First-principles data

compound; symmetry; system; functional; result; observed
Pd2SeS3; No. 4; biaxial ε_∥ = -2.4%, (001) plane; DFT (LDA); computed band gap 0.22 eV; -
BiGaS; No. 12; biaxial ε_∥ = +1%, (100) plane; HSE06+D3; "lattice constant a 12.20 Å; lattice constant b 3.921 Å; lattice constant c 7.600 Å; density 6.111 g/cm³; mean distance to the nearest neighbour 2.467 Å; shortest distance from Bi to its first shell of neighbours 2.694 Å"; -
GaPtHfLi; No. 216; -; DFT-PBEsol; birefringence (extraordinary less ordinary index) 0.000; -
NaNbS2; P-6m2; -1% biaxial strain in the (0001) plane; PET-OMat-S (machine-learned potential); volume 18.0 Å³/atom; unstrained NaNbS2 (P63/mmc): volume = 17.81 Å³/atom (diffraction)